When monoclinic LaTi3Si4 [Pm] ((010)-plane biaxial strain: -2.4%) is calculated with r2SCAN, the unit cell dimension a is 5.077 Å, the lattice constant b is 3.762 Å, the unit cell dimension c is 7.235 Å, the theoretical density is 4.748 g cm⁻³, the average distance from each atom to its closest neighbor is 2.535 Å and the distance from silicon to the closest atom in its first coordination shell is 2.410 Å.
When La3Ti2N3O4 [I-4m2] is calculated with PBEsol, the unit cell dimension a is 3.904 Å, the unit cell dimension c is 20.53 Å, the theoretical density is 6.563 g cm⁻³ and the average distance from each atom to its closest neighbor is 2.132 Å.
When hexagonal MoSeTe [P-6m2] is calculated with rVV10, the unit cell dimension a is 3.474 Å, the unit cell dimension c is 13.68 Å, the theoretical density is 7.030 g cm⁻³, the average distance from each atom to its closest neighbor is 2.670 Å, the distance from molybdenum to the closest atom in its first coordination shell is 2.597 Å and the d_max from Mo to its first coordination shell is 2.744 Å.
When MgSO4 (Cmcm) is measured, a = 5.175, b = 7.876, c = 6.495 Å (300 K, diffraction, on the paper's own axes). When unstrained MgSO4 (Cmcm) is measured, the density is 2.93 g/cm³. When orthorhombic magnesium sulphate (MgSO4) [Cmcm] (+0.8% [010] uniaxial strain) is calculated with PBEsol, the unit cell dimension a is 5.164 Å, the lattice constant b is 7.973 Å, the unit cell dimension c is 6.471 Å, the theoretical density is 3.001 g cm⁻³, the average distance from each atom to its closest neighbor is 1.568 Å and the distance from oxygen to the closest atom in its first coordination shell is 1.460 Å.
When unstrained SrCu5 (P6/mmm) is measured, a = 5.261, c = 4.058 Å (diffraction). When CaCu5-type SrCu5 [P6/mmm] (-2% biaxial strain in the (0001) plane) is calculated with PBEsol, the unit cell dimension a is 5.078 Å, the unit cell dimension c is 4.032 Å, the theoretical density is 7.475 g cm⁻³, the average distance from each atom to its closest neighbor is 2.566 Å, the distance from strontium to the closest atom in its first coordination shell is 2.932 Å and the d_max from Sr to its first coordination shell is 3.242 Å.
We ran PBE on orthorhombic CsPbSnCl5 [Fmmm] and found that its unit cell dimension a is 11.56 Å, its lattice constant b is 11.62 Å, its unit cell dimension c is 15.52 Å, its theoretical density is 4.053 g cm⁻³ and its average distance from each atom to its closest neighbor is 2.847 Å.
When an isolated sheet of W3S5Se is calculated with r2SCAN, the unit cell dimension a is 3.204 Å, the lattice constant b is 16.64 Å, the average distance from each atom to its closest neighbor is 2.421 Å, the thickness between the outermost atoms is 3.296 Å, the distance from sulfur to the closest atom in its first coordination shell is 2.404 Å and the d_max from S to its first coordination shell is 2.415 Å.
We ran PBEsol on MgZnO2 [Pmn21] (-1% biaxial strain in the (001) plane) and found that its unit cell dimension a is 3.236 Å, its lattice constant b is 5.551 Å, its unit cell dimension c is 5.230 Å, its theoretical density is 4.302 g cm⁻³, its average distance from each atom to its closest neighbor is 1.962 Å and its distance from zinc to the closest atom in its first coordination shell is 1.965 Å.
When AgAu3O8 [Amm2] is calculated with rev-vdW-DF2, the unit cell dimension a is 10.63 Å, the lattice constant b is 3.091 Å, the unit cell dimension c is 9.699 Å, the theoretical density is 8.618 g cm⁻³ and the average distance from each atom to its closest neighbor is 2.003 Å.
Experimentally, KCl (Fm-3m) has a = 6.293 Å (cubic) and a density of 1.987 g/cm³ (cubic). We ran PBE on B1 potassium chloride and found that its unit cell dimension a is 6.379 Å, its theoretical density is 1.907 g cm⁻³ and its average distance from each atom to its closest neighbor is 3.190 Å.
Experimentally, ScN (cubic, Fm-3m) has a density of 4.21 g/cm³ (theoretical (fully dense) density). When zinc-blende scandium mononitride [F-43m] is calculated with PBE, the unit cell dimension a is 4.886 Å, the theoretical density is 3.357 g cm⁻³ and the average distance from each atom to its closest neighbor is 2.116 Å.
In the lab, ZrCl4 (P2/c) shows a = 6.361, b = 7.407, c = 6.256 Å (X-ray diffraction, on the paper's own axes) and a density of 2.8 g/cm³ (monoclinic). When monoclinic zirconium(IV) chloride (ZrCl4) [P2/c] is calculated with PBE+D3(BJ), the unit cell dimension a is 6.326 Å, the lattice constant b is 7.407 Å, the unit cell dimension c is 6.208 Å, the theoretical density is 2.808 g cm⁻³, the average distance from each atom to its closest neighbor is 2.395 Å and the interaxial angle β in the conventional cell is 108.7 deg.